Simulation summary

hybrid DFT (HSE06) gives indium phosphide a computed band gap of 1.04 eV. Experiment gives InP (F-43m) a band gap of 1.35 eV (cubic (-43m)).
DFT-PBEsol gives hexagonal Na6SiS (P-6m2) a density of states within about 0.2 eV of the Fermi level of 0.268 states/eV per atom.
r²SCAN+D3(BJ) predicts that purple gold (AuAl2) has a volume of 17.8 Å³ per atom. Experimentally, AuAl2 (Fm-3m) has a volume of 18.00 Å³/atom (diffraction).
DFT-PBEsol gives C3Si5 (Cm) a density of states within about 0.2 eV of the Fermi level of 0.165 states/eV per atom.
PET-OMat-S (machine-learned potential) gives trigonal NaRbNbSe2 (P3m1) a lowest optical phonon at the zone centre (negative if imaginary) of 51.62 cm⁻¹.
DFT-PBEsol gives monoclinic ordered Sn0.5Si0.5O2 (P2) (uniaxially strained by +1% along [010]) a volume of 14.1 Å³ per atom.
DFT-PBEsol predicts that HfSi2O6 (C222) (at 2 GPa) has a computed smallest direct gap of 5.245 eV.
DFT-PBEsol gives rhombohedral ordered In0.4Ga0.6As (R3m) (keeping the In2Ga3P5 lattice) a computed smallest direct gap of 0.294 eV. In experiments on In0.4Ga0.6As (alloy, F-43m), the band gap is 0.9 eV (polycrystal, direct, n-type, extrapolated to 0 K, optical absorption).
rigid-ion Morse (force field) gives monoclinic tin dioxide (C2/c) a volume of 16.8 Å³ per atom. Experiment gives SnO2 (P42/mnm) a volume of 11.92 Å³/atom (diffraction).
MACE-MPA-0 (machine-learned potential) predicts that monoclinic AuBiP2O7 (C2) has a lowest optical phonon at the zone centre (negative if imaginary) of 58.01 cm⁻¹.
PET-OMAD-S+D3(BJ) (machine-learned potential) predicts that Ga4Te3Se (P3m1) (+2.25% biaxial strain in the (0001) plane) has an energy relative to the unstrained cell of 7.830 meV/atom and a mean in-plane stress, positive in tension of 1.989 GPa.
DFT-PBE gives CuAu-ordered GaAlN2 (P-4m2) (-3% uniaxial strain along [001]) (remark: without LO-TO splitting) a top optical phonon of 667 cm⁻¹.
DFT-PBEsol predicts that tetragonal tungsten trioxide (P4/nmm) has an elastic constant C33 of 240.0 GPa, an elastic constant C44 of 60.79 GPa, a Poisson's ratio (Hill average) of 0.273, a longitudinal speed of sound in a polycrystal of 6.811 km/s, a transverse speed of sound in a polycrystal of 3.805 km/s and an elastic Debye temperature of 524.1 K. Measurements on WO3 (phase not stated) find a Debye temperature of 380 K (1 to 55 K, calorimetric, heat capacity).
DFT-PBE gives trigonal In2AlAsSb2 (P3m1) (remark: doubtful) a density of states within about 0.2 eV of the Fermi level of 0.051 states/eV per atom.
DFT-PBE gives orthorhombic ordered Si0.5Sn0.5 (Pmma) a lowest optical phonon at the zone centre (negative if imaginary) of 60.62 cm⁻¹.
PET-OMAD-S+D3(BJ) (machine-learned potential) predicts that orthorhombic ordered InP0.25As0.75 (Cmm2) (+2.4% (100) biaxial strain) (remark: without LO-TO splitting) has a top optical phonon of 305 cm⁻¹.